First-principles data

According to GGA-PBEsol, the ordered AlP0.2As0.8(100) surface in I-4m2 (4.0 Å film) has an E_surf of 0.70 J m⁻².
According to GGA-PBEsol, the Co1 Ni1 Pd2(110) surface in Pmm2 (4.3 Å film) has a WF of 5.14 eV.
According to GGA-PBE, the C3 Hf1 Ta2(10-10) surface in P-3m1 (8.3 Å film) has a WF of 4.48 eV.
At the GGA-PBEsol level, a neutral V_S center in a sheet of NbS2 (niobium disulphide) (36-atom cell, Nb-rich) shows a formation energy E_f of 0.18 eV.
At the WC level, MoSi3C4 in P3m1 (remark: doubtful: it includes the strain energy of another functional's geometry) shows a formation energy of 0.01 eV per atom.
According to GGA-PBE, a neutral S_Se center in S1 Se1 Sn4 Te2 in P2/m (under -1.5% of biaxial strain in the (001) plane (on the ordered crystal's own axes), 32-atom cell) has a mean radial displacement of the defect's first coordination shell (positive outward) of -0.061 angstrom and a largest host-atom relaxation distance of 0.078 angstrom.
According to PET-MAD-S 1.6 (machine-learned potential), a neutral F_i center in rock salt scandium arsenide in Fm-3m (32-atom cell, As-rich) has a formation energy E_f of -2.08 eV.
At the GFN1-xTB (tight binding) level, As1 B6 N3 P2 in P31m shows a theoretical bandgap of 0.70 eV.
According to PET-OMat-S (machine-learned potential), Al1 Ni1 Ru1 Ta1 in P4mm has a shear modulus (VRH average) of 59.19 GPa, a Young's modulus E in the Hill approximation of 161.0 GPa, an elastic modulus C11 of 253.7 GPa, an elastic modulus C12 of 137.3 GPa, an elastic modulus C13 of 179.1 GPa and an elastic modulus C33 of 233.5 GPa.
According to B3LYP, MgGeO2 in Pm has a theoretical bandgap of 3.49 eV.
At the DFT-LDA level, CdS (cadmium(II) sulfide) in P6_3/mmc shows a volume of 19.8 Å³/atom. Experimentally, CdS (F-43m) has a volume of 24.81 Å³/atom (diffraction).
At the PBE+D3(BJ) level, a S_Br center in Br2 Cu1 O2 Sr2 in I4/mmm (1 in 10) shows an a of 4.008 angstrom, a unit-cell edge length c of 16.71 angstrom, a mean dopant-site bond length (CN = 5) of 2.809 angstrom and a ΔV/V (per-atom volumes) of -1.473 %.